Computed values

NbAg (No. 67), on the lattice of WAg; PBEsol; density of states within about 0.2 eV of the Fermi level: 0.658 states/eV per atom; mean Fermi velocity: 5.321 10⁵ m/s; Drude plasma energy (mean over directions): 6.286 eV; resistivity times mean free path, ρλ (mean over directions): 8.301 10⁻¹⁶ Ω m²
ZrSnS3Te (P3m1), -1% biaxial strain in the (0001) plane; PBE+D3(BJ); lattice constant a: 3.683 Å; lattice constant c: 24.32 Å; density: 5.042 g/cm³; mean distance to the nearest neighbour: 2.628 Å; shortest distance from Te to its first shell of neighbours: 2.910 Å; longest distance from Te to its first shell of neighbours: 2.932 Å
zinc-blende LiF; GW (G₀W₀@PBE); calculated band gap: 12.22 eV [experiment: LiF (Fm-3m): band gap = 13.6 eV (direct, at zone centre)]
CsCl-type RuSi, +3% biaxial strain in the (110) plane; PBEsol (remark: doubtful); density of states within about 0.2 eV of the Fermi level: 0.123 states/eV per atom
orthorhombic TiNiSi (Pnma), -1.5% biaxial strain in the (001) plane; PBEsol; density of states within about 0.4 eV of the Fermi level: 0.512 states/eV per atom; energy relative to the unstrained cell: 6.724 meV/atom; mean in-plane stress, positive in tension: -5.471 GPa
monoclinic InSe (No. 12); r2SCAN+rVV10 (remark: doubtful: it includes the strain energy of another functional's geometry); energy relative to the P-6m2 structure: 16.97 meV/atom
AlMoCo<sub>6</sub> (No. 187), +1.6% biaxial strain in the (11-20) plane; r2SCAN (remark: doubtful); density of states within about 0.2 eV of the Fermi level: 0.869 states/eV per atom; spin polarisation near the Fermi level: -37.44 %; largest spin moment on one atom: 1.371 μB
ordered Ga<sub>1.5</sub>In<sub>0.5</sub>O<sub>3</sub> (No. 8); HSE06; calculated smallest direct gap: 3.556 eV [experiment: Ga1.5In0.5O3 (alloy, monoclinic beta-Ga2O3 type (dominant), C2/m): band gap = 4.55 eV (film)]
LaMn<sub>2</sub>Rh (No. 40); PBE; lattice constant a: 17.85 Å; lattice constant b: 9.554 Å; lattice constant c: 5.200 Å
Mg<sub>4</sub>Zn<sub>3</sub>O<sub>7</sub> (No. 166), -1.2% biaxial strain in the (0001) plane; r2SCAN; lattice constant a: 2.957 Å; lattice constant c: 51.66 Å; density: 5.163 g/cm³; mean distance to the nearest neighbour: 2.099 Å; shortest distance from Mg to its first shell of neighbours: 2.082 Å; longest distance from Mg to its first shell of neighbours: 2.097 Å
Lu<sub>2</sub>Fe<sub>3</sub>Co<sub>4</sub>B<sub>3</sub> (No. 191); PBE; formation energy: -0.41 eV/atom
Ba<sub>2</sub>LaNbO<sub>6</sub> (No. 12), -1.6% biaxial strain in the (010) plane; r2SCAN; calculated smallest direct gap: 3.757 eV